Q: What does r2SCAN meta-GGA give for ordered Hf<sub>0.75</sub>Ti<sub>0.25</sub>O<sub>2</sub> [Pm-3m]?
A: The electron effective mass m* is 1.76 m_e.

Measurements on Cu2SnS3 (Cc) find a volume of 20.11 Å³/atom (diffraction).
Task: estimate the DFT (PBE) result for Cu2SnS3 [Cc].
Answer: V/N 20.6 Å3/atom

In experiments on Te (P3221), the volume is 33.77 Å³/atom (diffraction).
Q: What does r²SCAN+D3(BJ) give for Te [Pm-3m] (started as Pmma)?
A: The V/N is 31.7 Å3/atom.

Q: What does r²SCAN+rVV10 give for GeO [P4/nmm]?
A: The a is 3.554 Å, the unit-cell edge length c is 4.303 Å, the D<sub>calc</sub> is 5.415 g/cm³ and the mean nearest-neighbour distance is 2.054 Å.

Q: What does DFT (PBEsol) give for strontium aluminum zirconium oxide (SrAl<sub>2</sub>ZrO<sub>6</sub>) [P4/mmm]?
A: The calculated min. direct gap is 2.335 eV.

Q: What does r2SCAN meta-GGA give for ordered Mg<sub>0.5</sub>Zn<sub>0.5</sub>Se [R3m] (remark: doubtful: it includes the strain energy of another functional's geometry)?
A: The formation energy from the elements is -1.14 eV atom⁻¹.

Q: What does DFT (PBEsol) give for CdHg2Se3 [C2]?
A: The D<sub>calc</sub> is 8.187 g/cm³, the mean nearest-neighbour distance is 2.539 Å, the a is 7.255 Å, the unit-cell edge length c is 9.740 Å, the cell angle beta (conventional cell) is 93.25 ° and the d<sub>avg</sub> (Se site to first-shell neighbours) is 2.707 Å.

Task: estimate the rev-vdW-DF2 result for tin molybdenum selenide (SnMoSe<sub>4</sub>) [P-6m2] (at 6 GPa).
Answer: a 3.459 Å, unit-cell edge length c 11.94 Å, D<sub>calc</sub> 7.121 g/cm³, mean nearest-neighbour distance 2.624 Å and average Sn-site bond length (6 nearest neighbors) 2.687 Å

Task: estimate the DFT (PBEsol) result for TiNb2N3 [P4/mmm] (+3.38% shear strain between [110] and [001]).
Answer: mean nearest-neighbour distance 2.140 Å, distance from titanium to the closest atom in its first coordination shell 2.129 Å and longest center-to-vertex distance in the Ti coordination polyhedron 2.166 Å

Task: estimate the r2SCAN meta-GGA result for yttrium scandium indium nitride (Y<sub>2</sub>ScInN<sub>4</sub>) [P2/m] (-1.6% biaxial strain in the (001) plane).
Answer: hole effective mass (harmonic mean over directions) 0.484 m_e

Q: What does DFT (PBEsol) give for copper cobalt manganese oxide (Cu<sub>2</sub>CoMnO<sub>4</sub>) [I-4m2] (+1% biaxial strain in the (001) plane, other dimensions held)?
A: The mean nearest-neighbour distance is 1.984 Å, the distance from cobalt to the closest atom in its first coordination shell is 1.937 Å and the longest center-to-vertex distance in the Co coordination polyhedron is 2.072 Å.

Task: estimate the DFT (PBE) result for HgZnSSe [R3m] (at 2 GPa).
Answer: calculated E<sub>g</sub> 0.00 eV

Q: What does DFT (PBEsol) give for Li<sub>2</sub>TaSbO<sub>6</sub> [R3] (+4.5% shear strain between [0001] and [11-20])?
A: The strain energy per atom is 8.202 meV per atom and the shear stress τ is 5.563 GPa.

Q: What does r²SCAN+D4 give for cesium calcium hydride (CsCaH<sub>3</sub>) [Pm-3m] (-1% biaxial strain in the (111) plane) (remark: without LO-TO splitting)?
A: The maximum zone-center phonon frequency (no LO-TO splitting) is 1054 cm⁻¹.

Q: What does MACE-MPA-0 (machine-learned potential) give for PdPt3Si4 [Amm2]?
A: The B<sub>0</sub> is 181 GPa.

Task: estimate the r2SCAN meta-GGA result for silver aluminum gallium selenide (Ag<sub>2</sub>AlGaSe<sub>4</sub>) [I-4] (remark: without LO-TO splitting).
Answer: maximum zone-center phonon frequency (no LO-TO splitting) 349 cm⁻¹

Task: estimate the r2SCAN meta-GGA result for hafnium titanium molybdenum silicide (Hf<sub>2</sub>TiMoSi<sub>4</sub>) [Pmmm].
Answer: density of states within about 0.2 eV of the Fermi energy 0.544 states/eV per atom

Q: What does DFT (PBEsol) give for wurtzite MgTe [P6<sub>3</sub>mc] (+3% uniaxial strain along [1-100])?
A: The hole effective mass (harmonic mean over directions) is 0.436 m_e, the strain energy per atom is 2.992 meV per atom and the uniaxial stress (+ tensile, − compressive) is 0.993 GPa.

Task: estimate the DFT (PBEsol) result for Nb2Co2CuAg [Pmma] (+3% shear strain between [100] and [010]).
Answer: magnetic moment per atom 0.17 Bohr magnetons per atom

Task: estimate the DFT (PBEsol) result for intermetallic LaCo<sub>5</sub> [P6/mmm] (on the lattice of LaPt5) (remark: doubtful).
Answer: density of states within about 0.2 eV of the Fermi energy 2.019 states/eV per atom

Q: What does PBE+D3(BJ) give for MoReS<sub>2</sub>Se<sub>2</sub> [P-6m2] (+0.5% uniaxial strain along [1-100])?
A: The V/N is 18.1 Å3/atom.

Task: estimate the DFT (PBE) result for bismuth titanium tungsten oxide (Bi<sub>2</sub>TiWO<sub>8</sub>) [C2] (+1.2% uniaxial strain along [010]).
Answer: V/N 13.4 Å3/atom

Task: estimate the PET-MAD-S 1.6 (machine-learned potential) result for Cs<sub>2</sub>CdSnBr<sub>2</sub>Cl<sub>4</sub> [I4/mmm].
Answer: lowest optical phonon frequency at Γ (imaginary shown as negative) -34.11 cm⁻¹

Q: What does revTPSS give for cadmium tin antimonide (CdSnSb<sub>2</sub>) [R3m]?
A: The density of states within about 0.2 eV of the Fermi energy is 0.205 states/eV per atom and the average electron speed at the Fermi level is 4.732 10⁵ m/s.

Task: estimate the DFT (PBEsol) result for intermetallic TiNbCo<sub>4</sub> [Pmma] (+2.4% biaxial strain in the (010) plane, other dimensions held).
Answer: calculated E<sub>g</sub> 0.00 eV

When BaS2 (C2/c) is measured, a = 9.299, b = 4.736, c = 8.993 Å (diffraction, on the paper's own axes) and the density is 3.84 g/cm³ (YbS2 type, single crystal, X-ray density, X-ray diffraction).
Task: estimate the DFT (PBEsol) result for barium sulfide (BaS<sub>2</sub>) [C2/c].
Answer: a 9.103 Å, unit-cell parameter b 4.697 Å, unit-cell edge length c 8.965 Å, D<sub>calc</sub> 3.948 g/cm³, mean nearest-neighbour distance 2.445 Å and cell angle beta (conventional cell) 117.9 °

Q: What does r²SCAN+D3(BJ) give for LiBe<sub>2</sub>BO<sub>3</sub>F<sub>2</sub> [R32]?
A: The electron effective mass m* is 0.65 m_e.

Q: What does DFT (PBEsol) give for rubidium calcium chloride (Rb<sub>3</sub>Ca<sub>2</sub>Cl<sub>7</sub>) [I4/mmm] (-2% biaxial strain in the (110) plane)?
A: The V/N is 30.8 Å3/atom.

Q: What does DFT (PBE) give for WAsI [P-6m2]?
A: The density of states within about 0.2 eV of the Fermi energy is 0.759 states/eV per atom.

Q: What does PET-OMat-S (machine-learned potential) give for ordered K<sub>2</sub>Se<sub>0.25</sub>S<sub>0.75</sub> [Pm-3m]?
A: The lowest optical phonon frequency at Γ (imaginary shown as negative) is 64.05 cm⁻¹.

Task: estimate the GW (G0W0 from PBE) result for ScGaAl2N4 [Pm].
Answer: calculated min. direct gap 4.603 eV

Measurements on La2CoO4 (Cmce) find an ordered moment of 2.9 μB (for Co).
Q: What does DFT (PBE) give for tetragonal La<sub>2</sub>CoO<sub>4</sub> [I4/mmm] (spins alternating (101) planes)?
A: The maximum site-projected spin moment is 1.611 μB and the total energy with respect to the ferromagnetically initialised solution is 30.49 meV per Co atom.